DFT-PBEsol run on ZrIrBi in F-43m finished: bulk modulus = 148 GPa
DFT-PBEsol run on Ta7Cr in Cmmm finished: bulk modulus = 211 GPa
PET-OMat-S (machine-learned potential) run on HfTaNi₆ in P-6m2, No. 187 finished: bulk modulus = 206 GPa
DFT-PBEsol run on HfTi₂CuAu₂Al₃ in Amm2, No. 38 finished: bulk modulus = 143 GPa
PET-OMat-S (machine-learned potential) run on CsScSeTe in R3m finished: bulk modulus = 33 GPa
DFT-PBEsol run on BaNbSbO₆ in Cm, No. 8 finished: bulk modulus = 83 GPa
PET-OMAD-S (machine-learned potential) run on LuIn₃GaN₅ in R3m, No. 160 finished: bulk modulus = 135 GPa
Stillinger-Weber (force field) run on ordered Cd₀.₂₅Zn₀.₇₅Te₀.₅Se₀.₅ in Amm2, No. 38 finished: bulk modulus = 64 GPa
MACE-MPA-0 (machine-learned potential) run on Mg3Au2In in P4/mmm finished: bulk modulus = 54 GPa
DFT-r2SCAN run on WB₂ in Pmmn, No. 59 finished: bulk modulus = 322 GPa; vs measured: WB2 (P63/mmc): bulk modulus 349 GPa (powder, ultrasonic)
rVV10 run on ordered In₀.₅Ga₀.₅S in R3m, No. 160 finished: bulk modulus = 33 GPa
HSE12s run on RbKSe in Pnma, No. 62 finished: bulk modulus = 17 GPa
PET-OMAD-S (machine-learned potential) run on ordered In₀.₇₅Ga₀.₁₂₅Al₀.₁₂₅Sb in R3m, No. 160 finished: bulk modulus = 42 GPa
DFT-PBEsol run on Ba₂TaSnO₆ in P4/mmm, No. 123 finished: bulk modulus = 131 GPa
DFT-PBEsol run on GaSiCN in P3m1, No. 156 finished: bulk modulus = 205 GPa
PET-OMat-S (machine-learned potential) run on MgHg3ZnTe5 in R3m finished: bulk modulus = 34 GPa
DFT-PBEsol run on ordered MgBiS₂Br₀.₅Cl₀.₅ in Cm, No. 8 finished: bulk modulus = 43 GPa
rVV10 run on ZrTaSnSe6 in P3m1 finished: bulk modulus = 37 GPa
DFT-PBEsol run on Mg₃TiRh₄ in P4/mmm, No. 123 finished: bulk modulus = 149 GPa
PET-OMAD-S+D3(BJ) (machine-learned potential) run on HfSn₂S₄Se₂ in Cm, No. 8 finished: bulk modulus = 43 GPa
PET-OMat-S (machine-learned potential) run on VSeTe in C2/m (remark: doubtful: it relaxed to a cell whose proportions differ from the given one's by over 8%) finished: bulk modulus = 10 GPa
HISS run on Sc₂SnP in R-3m, No. 166 finished: bulk modulus = 85 GPa
DFT-PBEsol run on Ca2CdH6 in Fm-3m finished: bulk modulus = 49 GPa
PET-OMat-S (machine-learned potential) run on Pt4Cu in I4/mmm finished: bulk modulus = 214 GPa